[DFT (r2SCAN)] BeHg3S4 (space group P-43m): harmonic average of the effective mass of holes over crystal directions = 0.883 m_e, G_H = 22.59 GPa, Hill-averaged Young's modulus = 60.89 GPa, single-crystal elastic constant C11 = 85.24 GPa, single-crystal elastic constant C12 = 57.54 GPa
[DFT (PBEsol)] PdAgSn (space group P4/nmm, #129): electronic density of states near the Fermi level (within about 0.2 eV) = 0.428 states/eV per atom
[DFT (r2SCAN)] HfNi2Al5 (space group I4/mmm, #139), under biaxial strain of -4.5% in the (001) plane: mean atomic volume = 13.4 Å³/atom
[DFT (PBEsol)] AgTlCoCl4 (space group I-4, #82), parallel spins: magnetization M = 0.43 μB per atom
[DFT (PBEsol)] B8N2AsP3Sb2 (space group C2, #5): formation enthalpy = -0.11 eV/atom
[AM05] Rh2Au (space group P-3m1): electronic density of states near the Fermi level (within about 0.2 eV) = 1.366 states/eV per atom, average band velocity magnitude at E_F = 3.440 10⁵ m/s
[DFT-LDA] skippenite (Bi2Se2Te) (space group R-3m), +1.2% uniaxial strain along [0001]: E_onset (α = 10 μm⁻¹) = 1.221 eV, optical reflectance for 589 nm light = 61.70 %, n at 589 nm = 5.467, Im(ñ) at 589 nm = 3.909, n at 193 nm = 1.022, Im(ñ) at 193 nm = 1.199
[DFT (PBEsol)] Mg2La2Sb2C (space group I4/mmm, #139): lowest optical-branch frequency at the BZ center (negative for an imaginary mode) = 65.74 cm-1
[DFT (PBEsol)] Ti2NbWC3 (space group Cm), +2.4% biaxial strain in the (001) plane, other dimensions held: E(ε) − E(0) = 20.99 meV atom⁻¹, half-trace of the in-plane stress tensor (compression negative) = 11.75 GPa
[HSE12] In5Ga2Sb7 (space group R3m): calculated minimum direct band gap = 0.345 eV
[hybrid DFT (HSE06)] Ta2Si (ditantalum silicide) (space group I4/mcm, #140), +2.4% strain along the [110] axis, no transverse cell relaxation: electronic density of states near the Fermi level (within about 0.2 eV) = 0.391 states/eV per atom
[PET-MAD-S 1.6 (machine-learned potential)] CsRbMgI4 (space group Cmcm, #63): mean atomic volume = 45.4 Å³/atom
[DFT (r2SCAN)] Nb2AlW12 (space group I4/m, #87), +3% shear, axes [110] and [001]: electronic density of states near the Fermi level (within about 0.4 eV) = 0.546 states/eV per atom, E(ε) − E(0) = 5.180 meV atom⁻¹, shear stress τ = 3.475 GPa
[DFT (PBEsol)] Ti5TaRu6 (space group Cmmm, #65): electronic density of states near the Fermi level (within about 0.4 eV) = 0.481 states/eV per atom
[hybrid DFT (HSE06)] Cr2NbVO8 (space group Pmmm, #47), with the lattice vectors of Ti2NbVO8: magnetization M = 0.50 μB per atom
[DFT (PBEsol)] GaAs (space group P2/m): mean atomic volume = 18.2 Å³/atom [lab value: GaAs (F-43m): volume 22.59 Å³/atom (diffraction)]
[vdW-DF-C09] Ru2AgCu5 (space group P3m1, #156) (remark: doubtful: the average over energy may be far from the value at the Fermi level itself, and can even change the other way): electronic density of states near the Fermi level (within about 0.2 eV) = 0.811 states/eV per atom
[rev-vdW-DF2] monoclinic arsenic telluride, +3% strain along the [001] axis, no transverse cell relaxation: harmonic average of the effective mass of holes over crystal directions = 0.151 m_e, E(ε) − E(0) = 3.474 meV atom⁻¹, uniaxial stress (+ tensile, − compressive) = 1.284 GPa [lab value: unstrained As2Te3 (C2/m): hole mass 0.5 m_e]
[DFT (r2SCAN)] cubic cesium cadmium chloride (space group Pm-3m, #221): Voigt-Reuss-Hill Poisson ratio ν_VRH = 0.293, polycrystalline longitudinal sound velocity = 3.846 km/s, polycrystalline transverse sound velocity = 2.081 km/s, θ_D from the mean sound velocity = 224.8 K
[DFT (r2SCAN)] BaCu4As2 (space group R-3m), +0.8% biaxial strain in the (0001) plane: calculated band gap E_g = 0.00 eV
[DFT (r2SCAN)] TiMoVO6 (space group P-31c, #163), with the lattice vectors of TiMoTaO6: magnetization M = 0.33 μB per atom
[PET-OMAD-S (machine-learned potential)] BeHg4S5 (space group P3m1, #156): mean atomic volume = 23.0 Å³/atom
[DFT-LDA] AgNiSn (space group F-43m, #216) (remark: without LO-TO splitting): top zone-centre optical mode = 231 cm-1
[r2SCAN+rVV10] FeNb2S6 (space group Cm), +0.8% uniaxial strain along [010] (remark: doubtful): electron band mass = 0.53 m_e
[r2SCAN+D3(BJ)] V4SSe6Te (space group Cm), on the lattice of Mo4SSe6Te: average distance from each atom to its closest neighbor = 2.464 angstrom, mean V-site bond distance (CN = 6) = 2.495 angstrom
[HSE06+D3] ZrW2O8 (zirconium tungstate) (space group P-3m1, #164): calculated band gap E_g = 5.04 eV [lab value: ZrW2O8 (P213): band gap 4.0 eV]
[r2SCAN+rVV10+SOC] C4H6N2S2Sn (space group Pmmn, #59): mean atomic volume = 13.5 Å³/atom [lab value: volume 13.92 Å³/atom (174 K, diffraction)]
[DFT (PBEsol)] ScV2 (space group P6/mmm), +2% biaxial strain in the (0001) plane: mean atomic volume = 16.3 Å³/atom
[HSE06+D3(BJ)] C8H6O2 (space group P21/c, #14) (remark: doubtful: the cell may not be fully relaxed): mean atomic volume = 10.3 Å³/atom
[PET-OMat-S (machine-learned potential)] YIr3Si2 (space group P6/mmm): single-crystal elastic constant C44 = 96.36 GPa, Voigt-Reuss-Hill Poisson ratio ν_VRH = 0.270, polycrystalline longitudinal sound velocity = 5.379 km/s, polycrystalline transverse sound velocity = 3.019 km/s, θ_D from the mean sound velocity = 393.4 K
[SevenNet-0 (machine-learned potential)] CsScMgF6 (space group P312, #149): formation enthalpy = -3.55 eV/atom
[B1WC] GaInPAs (space group Pmm2), at 2 GPa: calculated minimum direct band gap = 1.266 eV